Bi3Se2 [R-3m] was studied in Meep, on r2SCAN+rVV10, where its WGP ER (λ = 248 nm) equals 16.5 dB and its TM transmittance of the wire-grid polarizer at 248 nm equals 47 %.

AlCNSi(100) surface [Pmn2₁, No. 31] was studied in r2SCAN+rVV10, where its E_surf equals 2.81 J/m².

Sc₃Al₅O₁₂ (scandium aluminum oxide) [Ia3̄d, No. 230] was studied in HSE06+D3, where its cell volume per atom equals 9.7 Å³/atom.

Within HSE, Sc2SnTe4 [C2/m] is found to have a formation energy of -1.08 eV per atom.

Y4GeTe3 [Pm-3m] was studied in r²SCAN, where its bulk modulus K equals 68 GPa.

Within phonons at Γ and the response to a field (r2SCAN), Ag7Te2Br3 [Cmc21] is found to have a static dielectric constant ε_s (AMSET input) of 12.5 and an effective POP energy of 10 meV.

Within HSE, alpha-cadmium diphosphide is found to have an a-axis lattice thermal conductivity at 300 K (BTE, HSE06) of 9.74 W/m·K, a κ_lat along the b axis at 300 K from the phonon Boltzmann equation in HSE06 of 9.68 W/m·K, a κ_L along c at 300 K (HSE06, phonon BTE) of 11.11 W/m·K, a phonon MFP at 50% of cumulative κ_L at 300 K from the HSE06 Boltzmann transport equation of 356.1 nm, a HSE06-BTE average κ_lat at 300 K with no isotope scattering of 10.39 W/m·K and a relative weight of the four-phonon channel in the scattering of phonons that carry heat, from HSE06-based Boltzmann transport at 300 K of 8.1 %. Measurements on CdP2 (P43212) find a thermal conductivity of 15 W/(m K) (single crystal, 300 K).

GeInTe₃ [P3̄1m, No. 162] was studied in MPB, on r2SCAN with the gap of HSE06, where its smallest centre-to-centre separation of a waveguide pair at λ = 1310 nm equals 783 nm.

Within r²SCAN, Sc₃Te₄ (scandium telluride) [I4̄3d, No. 220] (remark: the magnetic order is undecided) is found to have a net magnetization of 0.09 μB/atom.

Within r²SCAN, a (112̄0)-oriented surface of Lu₃AlO₆ (lutetium aluminum oxide) [R3̄, No. 148] is found to have an E_surf of 1.65 J/m².

Within Meep, on r2SCAN with the gap of HSE06, Ca₃Ga₂O₆ (calcium gallium oxide) [P2₁, No. 4] is found to have a wire grid polariser extinction ratio (ER) at 193 nm of 7.3 dB and a wire-grid pass-axis transmission (193 nm) of 63 %.

Within HSE, neodymium oxycarbonate [Cmcm, No. 63] is found to have an a-axis lattice thermal conductivity at 300 K (BTE, HSE06) of 3.63 W/m·K, a κ_lat along the b axis at 300 K from the phonon Boltzmann equation in HSE06 of 3.13 W/m·K, a κ_L along c at 300 K (HSE06, phonon BTE) of 3.10 W/m·K, a phonon MFP at 50% of cumulative κ_L at 300 K from the HSE06 Boltzmann transport equation of 22.1 nm, a HSE06-BTE average κ_lat at 300 K with no isotope scattering of 3.31 W/m·K and a relative weight of the four-phonon channel in the scattering of phonons that carry heat, from HSE06-based Boltzmann transport at 300 K of 18.2 %.